* Rb-Pt-Bi compound RbPtBi (space group P2<sub>1</sub>3, #198): r²SCAN volume per atom 33.5 Å^3/atom
* elemental tin (space group P6<sub>1</sub>22, #178): GGA-PBE magnetization M 0.00 μB per atom
* NaVAs (space group P4/nmm): r2SCAN linear response, Monte Carlo antiferromagnetic ordering temperature T_N from linear-response exchange parameters 180 K
* Mn2CrF6 (space group P42/mnm), element: Cr: r2SCAN+U+V (U and V by linear response) maximum local magnetic moment (r2SCAN+U+V) 4.25 μB
* Rb<sub>2</sub>K<sub>2</sub>O(O<sub>2</sub>) (space group C2/m, #12): G₀W₀@HSE06 smallest direct quasiparticle gap from G0W0 on top of HSE06 4.36 eV, excess of the smallest direct quasiparticle bandgap over the fundamental one in one-shot GW from HSE06 0.27 eV
* AcNi2Sn2 (space group I4/mmm): r²SCAN crystal density 8.84 g/cm3, E<sub>compound</sub> − E<sub>competing</sub> phases 31 meV per atom, cohesive energy 4.38 eV atom⁻¹, electronic density of states at the Fermi level N(E<sub>F</sub>) 0.78 per eV per atom
* yttrium selenide fluoride (space group Pnma, #62): r²SCAN crystal density 4.81 g/cm3, E<sub>compound</sub> − E<sub>competing</sub> phases -4 meV per atom, cohesive energy 5.73 eV atom⁻¹
* SnBrCl (space group R-3, #148): r2SCAN+rVV10 crystal density 3.32 g/cm3, cohesive energy 3.05 eV atom⁻¹
* ordered NiTe<sub>0.25</sub>S<sub>1.75</sub> (space group R3, #146): r²SCAN magnetization M 0.00 μB per atom
* NpFeSi2 (space group Cmcm): r²SCAN formation enthalpy -0.44 eV atom⁻¹
* Zr3Al (space group Pm-3m): GGA-PBE volume per atom 21.0 Å^3/atom; vs lab value: volume 21.18 Å³/atom (diffraction)
* TaWN2 (space group Pmmn): r²SCAN magnetization M 0.00 μB per atom
* neodymia (space group R-3c, #167): r²SCAN formation enthalpy -3.59 eV atom⁻¹; vs lab value: Nd2O3 (P-3m1): formation enthalpy -1783 kJ/mol (298 K)
* AlCrO3 (space group C2/m): r2SCAN+U largest local moment 2.42 μB, volume magnetization μ<sub>0M</sub> 0.00 T, E(lowest non-FM order) − E(FM) -4 meV per magnetic atom
* TiNb2MoN4 (space group R-3m): GGA-PBE modulus of rigidity (G) 194 GPa, elastic modulus (E) 482 GPa
* chalcopyrite GaAs<sub>0.5</sub>P<sub>0.5</sub> (space group I-42d, #122): r2SCANh magnetization M 0.00 μB per atom
* KSiH3 (space group Pnma): r2SCAN+rVV10 crystal density 1.52 g/cm3, E<sub>compound</sub> − E<sub>competing</sub> phases 47 meV per atom, cohesive energy 2.75 eV atom⁻¹
* KNiO2 (space group Cmcm): r²SCAN volume per atom 17.2 Å^3/atom
* NaGaGe (sodium gallium germanide) (space group P6<sub>3</sub>/mmc, #194): r²SCAN modulus of rigidity (G) 25 GPa, elastic modulus (E) 62 GPa
* FePaO<sub>4</sub> (iron protactinium oxide) (space group I4<sub>1</sub>/amd, #141): r2SCAN+U crystal density 7.16 g/cm3
* Tl8Bi2O7 (space group P2), no spin: r²SCAN formation enthalpy -0.80 eV atom⁻¹
* K<sub>2</sub>BaPtSe<sub>5</sub> (potassium barium platinum selenide) (space group P2<sub>1</sub>/m, #11), spin polarization neglected: r2SCAN+rVV10 volume per atom 28.3 Å^3/atom
* NaAuI<sub>4</sub> (sodium gold iodide) (space group F222, #22): GGA-PBE volume per atom 100.7 Å^3/atom
* Mn<sub>3</sub>Fe<sub>2</sub>VO<sub>8</sub> (manganese iron vanadium oxide) (space group R3m, #160): r2SCAN+U formation enthalpy -1.99 eV atom⁻¹